crystal; space group; measured; functional; volume per atom [A^3/atom]
CaAu₂In; P6₃/mmc; -; SevenNet-l3i5 (machine-learned potential); 23.1
ScBi₂SbTe₆; Pm; -; r2SCAN+D3(BJ); 33.4
Sr₆SeTe₅; C2/m; -; HSE06 hybrid DFT; 36.4
Cu₄TiTe₄; I4̄2m; -; DFT (PBEsol); 22.9
InN; P4₂/mnm; InN (P63mc): volume = 15.39 Å³/atom (diffraction); HSE06 hybrid DFT; 16.2
Ru₄Pt₂CoNiAl₈; I4/mmm; -; PET-OMat-S (machine-learned potential); 13.4
Nb2Te3; P21/m; -; DFT (PBEsol); 23.5
MgHgZn₂Te₄; I4̄; -; DFT (PBEsol); 30.7